Simulation summary

Sr2MnB6O12 in R-3 by PBE+U -> magnetic moment 0.24 μB per atom
CrPSe4, 2D sheet, +6% biaxial strain in its plane by MS2 -> magnetic moment 0.50 μB per atom
DyY in P-6m2, +0.8% uniaxial strain along [0001] by LDA -> magnetic moment 2.32 μB per atom
ZnCr2O4 in I4_1/amd, +1.5% biaxial strain in the (001) plane by LDA -> magnetic moment 0.00 μB per atom
FePtAs in P-62m by PBE -> magnetic moment 0.92 μB per atom
Hf2VTiN4 in Cmmm, on the lattice of Hf2ZrTiN4 by PBE (remark: doubtful) -> magnetic moment 0.14 μB per atom
PdNi3 in Cmmm, -1% uniaxial strain along [001] by PBE -> magnetic moment 0.59 μB per atom; vs measured: unstrained Ni0.75Pd0.25 (alloy, Fm-3m): saturation moment per atom 0.59 μB
D03 Fe3Ga by TPSS -> magnetic moment 1.53 μB per atom
Pb2FeNbO6 in Pmm2, spins ferromagnetic by LAK -> magnetic moment 0.49 μB per atom
MnSiN2 in Pna2_1 by LDA -> magnetic moment 0.00 μB per atom
Sc2MnNi20C6 in Fm-3m by PBE -> magnetic moment 0.16 μB per atom
CaNiV2O7 in Pmmn by r²SCAN -> magnetic moment 0.18 μB per atom
Ru3Si in Fm-3m by LDA (VWN) -> magnetic moment 0.33 μB per atom
CsCoHfO4 in Imm2 by r²SCAN -> magnetic moment 0.00 μB per atom
MnAl2Te4 in Fmm2, -1.6% biaxial strain in the (001) plane by PBEsol -> magnetic moment 0.00 μB per atom
Zr2FeCu3 in R-3m, on the lattice of Zr2FePt3 by optB86b-vdW -> magnetic moment 0.05 μB per atom